{"formula": "Hf2Si3Se", "sg": "Cmcm", "xc": "r²SCAN", "energy of formation [eV/atom]": -0.83}
{"formula": "triclinic CrTa2Re2O15", "sg": "P-1, no. 2", "xc": "r2SCAN+rVV10", "net moment [μB/atom]": 0.00}
{"formula": "monoclinic Sr2MnSn2O8", "sg": "C2/m, no. 12", "xc": "r2SCAN+U", "density [g/cm³]": 5.44, "energy above competing phases [meV/atom]": 26}
{"formula": "Ba2CeN2", "sg": "C2/m", "xc": "r2SCAN+rVV10", "volume [Å³/atom]": 25.2}
{"formula": "rhombohedral trimagnesium dinitride (Mg3N2)", "sg": "R-3c, no. 167", "experiment": "Mg3N2 (Ia-3): cohesive energy 439.58 kcal/mol (0 K); Mg3N2 (cubic, Ia-3): density 2.71 g/cm³ (298 K)", "xc": "r²SCAN", "density [g/cm³]": 2.80, "energy above competing phases [meV/atom]": 56, "cohesive energy [eV/atom]": 3.81}
{"formula": "tetragonal ThSiTe", "sg": "I4/mmm, no. 139", "case": "(001) face", "xc": "r2SCAN+rVV10", "surface energy [J/m2]": 0.37}
{"formula": "orthorhombic Cu2ZnGeSe2S2", "sg": "Pmn2_1, no. 31", "xc": "r²SCAN", "density [g/cm³]": 5.03, "energy above competing phases [meV/atom]": 7, "cohesive energy [eV/atom]": 3.50}
{"formula": "rhombohedral NaZr3C2O2", "sg": "R-3m, no. 166", "xc": "r²SCAN", "net moment [μB/atom]": 0.00}
{"formula": "tetragonal LiSm2CuO2Se2", "sg": "P-4m2, no. 115", "xc": "r²SCAN", "density [g/cm³]": 6.76, "energy above competing phases [meV/atom]": -6}
{"formula": "trigonal Zr16Co4As17", "sg": "P-3m1, no. 164", "xc": "r²SCAN", "remark": "the magnetic order is undecided", "largest atomic moment [μB]": 0.67, "magnetisation [T]": 0.00, "size of the spin polarisation at Fermi level [%]": 0.00, "lead of parallel spins over the best other order [meV per magnetic atom]": -1}
{"formula": "monoclinic lithium hydrogen carbonate (LiHCO3)", "sg": "P2_1/c, no. 14", "xc": "r2SCAN+rVV10", "net moment [μB/atom]": 0.00}
{"formula": "Cs3VTe4", "sg": "Pnma", "xc": "GGA-PBEsol", "net moment [μB/atom]": 0.00}
{"formula": "ZnSnP2", "sg": "R-3m", "case": "(0001) surface", "xc": "r2SCAN+rVV10", "work function [eV]": 6.07}
{"formula": "orthorhombic MgGa2SeS3", "sg": "Pnma, no. 62", "case": "S-site P", "xc": "r2SCAN, against HSE06's band edges", "defect's donor level, below the conduction-band bottom [eV]": 1.68, "dopant acceptor level above the valence-band top [eV]": 1.13, "defect's deepest level, from the nearer band edge [eV]": 1.13}
{"formula": "monoclinic copper germanium sulphide", "experiment": "band gap 1.59 eV (exciton photoluminescence)", "xc": "DD-RSH-CAM with spin-orbit coupling", "calculated band gap [eV]": 1.51}
{"formula": "monoclinic TiV5C3", "sg": "C2/m, no. 12", "case": "(010) face", "xc": "r2SCAN+rVV10", "work function [eV]": 3.52}
{"formula": "trigonal Ag3TiTaS6", "sg": "P3, no. 143", "case": "S-site Cl", "xc": "r2SCAN+rVV10, against HSE06's band edges", "dopant donor level below the conduction-band bottom [eV]": 0.24, "defect's deepest level, from the nearer band edge [eV]": 0.24}
{"formula": "alpha-VTeO4", "xc": "r2SCAN+U+rVV10", "bulk modulus [GPa]": 46}
{"formula": "Y3Cu3Sb4", "sg": "I-43d", "xc": "r2SCAN+rVV10", "volume [Å³/atom]": 21.6}
{"formula": "monoclinic K8HfMo6O24", "sg": "P2_1/c, no. 14", "xc": "r²SCAN", "shear modulus [GPa]": 14, "Young's modulus [GPa]": 36}
{"formula": "cubic Cu6Zn7Al4Se16", "sg": "I-43m, no. 217", "xc": "r²SCAN", "net moment [μB/atom]": 0.00}
{"formula": "orthorhombic Hf3GeSi5", "sg": "Cmcm, no. 63", "case": "(021) face", "xc": "GGA-PBEsol", "surface energy [J/m2]": 1.53}
{"formula": "monoclinic Nb31VGe15B", "sg": "Cm, no. 8", "xc": "r²SCAN", "bulk modulus [GPa]": 189}
{"formula": "monoclinic sodium metaantimonite (NaSbO2)", "sg": "C2/c, no. 15", "xc": "r²SCAN", "net moment [μB/atom]": 0.00}
{"formula": "monoclinic Mg11V10O21", "sg": "Cm, no. 8", "xc": "HSE", "calculated least direct gap [eV]": 3.13}
{"formula": "orthorhombic YPd4Cu6Au2", "sg": "Immm, no. 71", "xc": "r²SCAN", "density [g/cm³]": 11.25, "energy above competing phases [meV/atom]": 17}
{"formula": "triclinic YSiTe3", "sg": "P-1, no. 2", "xc": "HSE", "calculated least direct gap [eV]": 2.45}
{"formula": "rhombohedral boron nitride (BN)", "sg": "R3m, no. 160", "experiment": "BN (cubic, F-43m): shear modulus 409 GPa (isotropic average); BN (hexagonal, P63/mmc): Young's modulus 33.9 GPa (ceramic, 297 K, hot-pressed, 97% BN, perpendicular to molding pressure)", "xc": "r²SCAN", "shear modulus [GPa]": 405, "Young's modulus [GPa]": 903}
{"formula": "CsLi3Ba4As3", "sg": "P-6m2", "xc": "r2SCAN+rVV10", "remark": "the magnetic order is undecided", "largest atomic moment [μB]": 0.13, "magnetisation [T]": 0.05, "size of the spin polarisation at Fermi level [%]": 35}
{"formula": "cubic HfZr3C4", "sg": "Pm-3m, no. 221", "xc": "GGA-PBEsol", "shear modulus [GPa]": 175, "Young's modulus [GPa]": 423}
{"formula": "orthorhombic Sb(BF4)F4", "sg": "Cmcm, no. 63", "case": "(011) face", "xc": "r2SCAN+rVV10", "surface energy [J/m2]": 0.14}
{"formula": "Fe6SnGe", "sg": "P-6m2", "xc": "r²SCAN", "shear modulus [GPa]": 53, "Young's modulus [GPa]": 139}